{"formula": "tetragonal InAlN2", "sg": "#122", "case": "(110) face, thickness t = 6.7 Å", "xc": "PBEsol", "remark": "doubtful: it includes the strain energy of another functional's geometry", "E_surf [J/m2]": 1.88}
{"formula": "rhombohedral CdInAlO4", "sg": "#160", "case": "(11-20) face, thickness t = 6.7 Å", "xc": "PBE", "calculated smallest valence-to-conduction band gap at the same k-point [eV]": 1.337}
{"formula": "NaH4PO5", "sg": "P21/m", "xc": "PBEsol", "ρ [g cm⁻³]": 2.182, "average nearest-neighbour interatomic distance [Å]": 1.276, "a-axis length [Å]": 5.368, "b [Å]": 6.899, "unit-cell edge length c [Å]": 5.682, "β angle of the conventional unit cell [deg]": 93.48, "measured": "NaH4PO5 (phase not stated): density 2.04 g/cm³ (orthorhombic)"}
{"formula": "tetragonal PdAu", "sg": "#129", "case": "(110) face, thickness t = 8.1 Å", "xc": "r2SCAN", "WF [eV]": 5.24}
{"formula": "hexagonal MoSeTe", "sg": "#186", "case": "two-dimensional structure, layer count 3", "xc": "rev-vdW-DF2", "energy of cleavage [J/m2]": 0.46}
{"formula": "InAl3O6", "sg": "R3", "case": "neutral In vacancy, 40-atom cell", "xc": "PBEsol", "average nearest-neighbor outward relaxation at the defect site [Å]": 0.082, "largest displacement of a host atom [Å]": 0.243}
{"formula": "orthorhombic W2Mo", "sg": "#65", "case": "(100) face, thickness t = 9.0 Å", "xc": "PBE", "WF [eV]": 4.74}
{"formula": "YScAl2O6", "sg": "R3", "xc": "LDA", "atomic volume [Å³ per atom]": 10.3}
{"formula": "Al3GaTe4", "case": "two-dimensional structure", "xc": "SCAN", "remark": "doubtful: it includes the strain energy of another functional's geometry", "mixing energy relative to isostructural AlTe and GaTe sheets [meV per atom]": -9.173}
{"formula": "NiSi", "sg": "Pmmn", "case": "(010) surface, 6.5 Å film", "xc": "PBEsol", "E_surf [J/m2]": 1.92}
{"formula": "orthorhombic Ti2ZrTaGe4Si4", "sg": "#21", "xc": "PBEsol", "enthalpy of formation [eV/atom]": -0.55}
{"formula": "SrCa3Si8", "sg": "C222", "xc": "PBE", "remark": "doubtful", "electronic density of states near the Fermi level (within about 0.4 eV) [states/eV per atom]": 0.276}
{"formula": "orthorhombic Hf2Ti2NbC3N2", "sg": "#44", "xc": "SevenNet-0 (machine-learned potential)", "transverse wave speed cT in a polycrystalline solid [km s⁻¹]": 3.928, "Debye temperature (elastic) [K]": 582.9}
{"formula": "tetragonal HfTiN2", "sg": "#123", "case": "(110) face, thickness t = 6.6 Å", "xc": "PBE", "WF [eV]": 2.49}
{"formula": "α-GeTe", "sg": "R3m", "xc": "PBE", "a-axis length [Å]": 4.219, "unit-cell edge length c [Å]": 10.86, "measured": "a = 4.156, c = 10.663 Å (rhombohedral)"}
{"formula": "tetragonal Li2SrGeS4", "sg": "#121", "xc": "PBEsol", "C44 [GPa]": 25.03, "Poisson's ratio (Hill)": 0.267, "polycrystalline longitudinal sound velocity [km s⁻¹]": 5.036, "transverse wave speed cT in a polycrystalline solid [km s⁻¹]": 2.839, "Debye temperature (elastic) [K]": 344.1}
{"formula": "monoclinic PbGa2GeTe2", "sg": "#12", "case": "two-dimensional structure, 1-layer-thick film", "xc": "LDA", "electronic density of states near the Fermi level (within about 0.2 eV) [states/eV per atom]": 0.042}
{"formula": "rhombohedral Al2S3", "sg": "#167", "xc": "r2SCAN+D4", "calculated energy gap [eV]": 2.89, "measured": "Al2S3 (P61): band gap 4.1 eV"}
{"formula": "tetragonal Ti5SiN8", "sg": "#82", "case": "Sb incorporated on the Ti sublattice (site 1 of 2), on 1 of 10 sublattice sites", "xc": "r2SCAN", "remark": "doubtful", "mean distance between the dopant and its 4 nearest neighbours [Å]": 1.973}
{"formula": "orthorhombic Al3PAs2", "sg": "#44", "case": "(010) face, thickness t = 6.0 Å", "xc": "LAK", "CBM depth below vacuum [eV]": 4.95}
{"formula": "hexagonal InGaSe2", "sg": "#186", "case": "two-dimensional structure, 1-layer-thick film", "xc": "PET-MAD-S 1.6+D3(BJ) (machine-learned potential)", "enthalpy of formation [eV/atom]": -0.59}
{"formula": "hexagonal BaSrAu10", "sg": "#191", "xc": "PET-OMat-S (machine-learned potential)", "Hill-averaged shear modulus GH [GPa]": 18.44, "aggregate Young's modulus Y (VRH) [GPa]": 51.41, "C11 [GPa]": 95.43, "C12 [GPa]": 59.05, "C13 [GPa]": 81.75, "C33 [GPa]": 133.1}
{"formula": "monoclinic Ge2Si5", "sg": "#8", "case": "neutral Si-site vacancy (site 3 of 10), supercell size: 42 atoms, chemical potential limit: Si-rich", "xc": "PBEsol", "E_form [eV]": 3.06}
{"formula": "PtPdS4", "sg": "P2/m", "xc": "PBE+D3(BJ)", "enthalpy of formation [eV/atom]": -0.38}